Simulation summary

TiSeTe in P-3m1 / RPBE (remark: doubtful: it includes the strain energy of another functional's geometry) / formation energy: -0.73 eV/atom
MoCu5 in Cm / DFT-LDA / formation energy: 0.18 eV/atom
Ba2LaTaO6 in Pmm2 / DFT (PBEsol) / formation energy: -3.07 eV/atom
barium strontium titanium oxide Ba2SrTi3O9 in Cmmm / DFT (r2SCAN) / formation energy: -3.46 eV/atom
TaNi3Cu3Ga in Pmmm / DFT (PBEsol) / formation energy: -0.08 eV/atom
Cd4Mg2S3Se3 in P3m1 / DFT (PBEsol) / formation energy: -0.83 eV/atom
manganese ditelluride in Pa-3 / DFT (r2SCAN) (remark: doubtful: it includes the strain energy of another functional's geometry) / formation energy: -0.27 eV/atom; vs expt.: formation enthalpy = -125 kJ/mol (at 298 K, from electromotive forces at 300–450 K)
MnGe3SSe3 in Pm / rev-vdW-DF2 / formation energy: -0.27 eV/atom
PbMgSeTe in R3m / DFT (PBE) / formation energy: -0.72 eV/atom
Mo2S2SeTe in P3m1 / DFT (r2SCAN) (remark: doubtful: it includes the strain energy of another functional's geometry) / formation energy: -0.68 eV/atom
Li4Fe3NiO8 in R-3m / DFT-LDA / formation energy: -1.88 eV/atom
yellow-phase caesium lead iodide / DFT (PBEsol) / formation energy: -1.21 eV/atom; vs expt.: formation enthalpy = -538.9 kJ/mol (solution calorimetry in DMSO)
magnesium nickel sulfide MgNi4S6 in R-3 / DFT (PBEsol) / formation energy: -0.50 eV/atom
Ga3P2As in P3m1 / DFT (PBE) / formation energy: -0.38 eV/atom
NbWGeSi3 in Cm / LAK / formation energy: -0.19 eV/atom
ordered Ga0.5In1.5O3 in Cm / DFT (PBEsol) / formation energy: -1.55 eV/atom
ordered Ga0.2Al0.8P in Cm / DFT (r2SCAN) (remark: doubtful: it includes the strain energy of another functional's geometry) / formation energy: -0.70 eV/atom
TiGeO4 in P-42_1m / DFT (r2SCAN) / formation energy: -2.57 eV/atom
zirconium niobium silicide ZrNb3Si4 in Pm / revTPSS (remark: doubtful: it includes the strain energy of another functional's geometry) / formation energy: -0.76 eV/atom
calcium yttrium iron oxide CaYFe4O7 in C2 / PBE+U / formation energy: -2.21 eV/atom
Sr-La compound SrLa in P-6m2 / DFT-LDA / formation energy: 0.17 eV/atom
Mg2Pb2As3P in R3m / PW91 (remark: doubtful: it includes the strain energy of another functional's geometry) / formation energy: -0.12 eV/atom
LuCeSn6 in P4/mmm / DFT (PBE) / formation energy: -0.43 eV/atom
MgSnO2 in P4mm / PBE+D3(BJ) / formation energy: -1.78 eV/atom
titanium molybdenum nitride TiMoN2 in P-6m2 / DFT (PBEsol) (remark: doubtful: it includes the strain energy of another functional's geometry) / formation energy: -1.16 eV/atom
Ag3In in Cm / LAK (remark: doubtful: it includes the strain energy of another functional's geometry) / formation energy: 0.12 eV/atom
magnesium nickel aluminum oxide Mg2NiAlO5 in Ima2 / PBE+U / formation energy: -2.49 eV/atom
barium lead tin sulfide BaPbSn2S6 in P4/mmm / DFT (PBEsol) / formation energy: -0.57 eV/atom
yttrium scandium indium nitride Y2ScInN4 in R3m / DFT (PBE) / formation energy: -1.24 eV/atom
lead titanium oxide in Amm2 / DFT (PBE) / formation energy: -2.28 eV/atom; vs expt.: PbTiO3 (macedonite, P4mm): formation enthalpy = -1198.7 kJ/mol (298.15 K)
silver(I) sulfide in Fm-3m / MACE-MPA-0 (machine-learned potential) / formation energy: 0.00 eV/atom; vs expt.: Ag2S (acanthite, P21/c): formation enthalpy = -32.6 kJ/mol (298.15 K)
cadmium nickel hydride Cd2NiH4 in Cmmm / DFT (PBEsol) / formation energy: 0.10 eV/atom